First-principles data

According to r2SCAN, substitutional zirconium on the tantalum site in TaFe4Zn (space group F-43m, No. 216) (1 in 4) has a lattice constant a of 6.766 Å, a mean distance from the doped site to its 16 nearest neighbours of 2.865 Å and a change in volume per atom of 1.429 %.
According to r2SCAN, V2WSi2 (space group P4/mbm, No. 127) has a lattice constant a of 6.443 Å, a lattice constant c of 3.220 Å, a density of 8.496 g/cm³, a mean distance to the nearest neighbour of 2.432 Å and a shortest distance between two atoms of 2.370 Å.
According to r2SCAN, AuAg3 (space group Pnma, No. 62) has a lattice constant a of 4.993 Å, a lattice constant b of 9.518 Å and a lattice constant c of 5.839 Å.
According to r2SCAN+D3(BJ), ZrS3 (space group P21/m, No. 11) has a lattice constant a of 5.136 Å, a lattice constant b of 3.632 Å and a lattice constant c of 8.982 Å. In the lab, it shows a = 5.124, b = 3.624, c = 8.98 Å (diffraction, on the paper's own axes).
According to PBEsol, Hf substituting for Cr in rock-salt CrN (space group Fm-3m) (12.5% Hf) (remark: not the ground state; doubtful) has a lattice constant a of 4.154 Å, a mean distance from the doped site to its 6 nearest neighbours of 2.139 Å and a change in volume per atom of 7.715 %.
According to HSE06, LiAg3ZrSe4 (space group P-43m, No. 215) has a lattice constant a of 6.227 Å, a density of 5.072 g/cm³, a mean distance to the nearest neighbour of 2.628 Å and a mean distance from Ag to its 4 nearest neighbours of 2.657 Å.
At the r2SCAN level, CoAsS (space group Pmn21) shows a lattice constant a of 3.467 Å, a lattice constant b of 4.584 Å and a lattice constant c of 5.547 Å.
At the r2SCAN level, VIr6Rh (space group P4/mmm, No. 123) shows a lattice constant a of 3.820 Å and a lattice constant c of 7.650 Å.